compound; space group; case; measured; functional; remark; result
ordered AlP0.75Sb0.25; Amm2; neutral vacancy on the P sublattice (site 1 of 2), 32-atom simulation cell; -; r2SCAN; doubtful: the moment doesn't fit the electron count, so bands are partly filled on this k-mesh; "net spin magnetization integrated over the cell 0.848 μB; largest local magnetic moment (spin contribution) 0.062 μB"
MgS6Zn5; Cm; neutral vacancy on the S sublattice (site 1 of 6), 36-atom simulation cell; -; PBE; -; "average outward displacement of the defect's nearest neighbors -0.218 angstrom; largest host-atom relaxation distance 0.560 angstrom"
Mg3Cd3Te5S; P31m; -; -; PET-MAD-S 1.6+D3(BJ) (machine-learned potential); -; bulk modulus K 42 GPa
WMoO6; P4cc; Nb substituting for W, 1 in 4; -; PBEsol; doubtful: the moment doesn't fit the electron count, so bands are partly filled on this k-mesh; calculated HOMO-LUMO energy gap ΔEHL 0.000 eV
Nb3NiZn; I4mm; -; -; PET-OMat-S (machine-learned potential); -; minimum optical phonon frequency ω_min at the Γ point (imaginary modes negative) 93.35 cm⁻¹
AsBaFZn; P4/nmm; -; -; PET-MAD-S 1.6 (machine-learned potential); -; atomic volume 21.5 Å3/atom
ZB indium phosphide; -; -; bulk modulus = 71 GPa (from measured elastic constants); PET-OMat-S (machine-learned potential); -; bulk modulus K 58 GPa
chlorargyrite (silver chloride); -; -; band gap = 3.25 eV (rock salt, indirect); RPBE; -; calculated E_gap 1.10 eV
Ge2MoO6Si; -; 2D sheet; -; PBE; -; calculated E_gap 0.00 eV
MoW5; Cmmm; (010) facet, 6.8 Å slab; -; PBE; -; surface energy per unit area 3.27 J m⁻²
ordered SnS1.75Se0.25; Cm; 2D sheet, 2L; -; PBE+D3; -; orientationally averaged effective hole mass (harmonic average) 0.439 m0
chalcopyrite CuInSe2; I-42d; (110) surface, 8.3 Å film; CuInSe2 (I-42d): ionisation energy = 5.65 eV (single crystal, (011) face, photoelectron spectroscopy); PBE+D3(BJ); -; ionization potential 4.80 eV
GeSiTi; C2/c; (100) facet, 10.6 Å slab; -; PBEsol; -; surface energy per unit area 1.83 J m⁻²
CuAl2-type RhZr2; -; Rh-site Fe, 1 in every 8 substituted; -; PBEsol; -; ΔE_sub 1.26 eV
P4Sb2Zn3; P-43m; -; -; SevenNet-0 (machine-learned potential); -; formation energy from the elements 0.15 eV/atom
D022 vanadium trialuminide; I4/mmm; Al-site Si (site 2 of 2), 1 in every 27 substituted; -; PBE; -; "unit-cell parameter a 3.768 angstrom; lattice parameter c 8.285 angstrom; ⟨dNN⟩ (dopant site, 12-fold coordination) 2.740 angstrom; change in cell volume per atom -0.652 %"
ordered Sc0.5Al0.5N; P4/mmm; (110) facet, 8.5 Å slab; -; PBE; -; conduction band minimum below the vacuum level 2.18 eV
Cd3MgO8Zn4; P3m1; neutral vacancy on the Cd sublattice, 32-atom cell, chemical potentials of the pure elements; -; PBEsol; -; defect formation enthalpy ΔHf 4.70 eV
3C-silver; -; (110) facet, 4.4 Å slab; Ag (Fm-3m): mean surface energy = 1.14 J/m² (crystal-vapor); SCC-DFTB (tight binding); -; surface energy per unit area 1.27 J m⁻²
B3Ru2; P6_3/mmc; (10-10) facet, 5.0 Å slab; -; PBEsol; -; "nearest-neighbor distance averaged over all atoms 1.970 angstrom; film thickness (nucleus to nucleus) 3.131 angstrom; minimum atomic pair distance r_min 1.750 angstrom"
Ba2O6SnZr; P4/mmm; Sn-site Sb, 1 in every 4 substituted; -; rev-vdW-DF2; -; ΔE_sub 1.51 eV
scheelite-type strontium molybdate; I4_1/a; (001) facet, 9.1 Å slab; -; PBEsol; -; conduction band minimum below the vacuum level 3.53 eV
ordered Ta0.5Nb0.5C; P-6m2; (11-20) facet, 3.7 Å slab; -; PBE; -; electron work function 3.93 eV
2H-WS2; P63/mmc; -; band gap = 1.35 eV (2H, single crystal, 300 K, indirect, optical absorption); HSE06@PBE; -; calculated E_gap 1.45 eV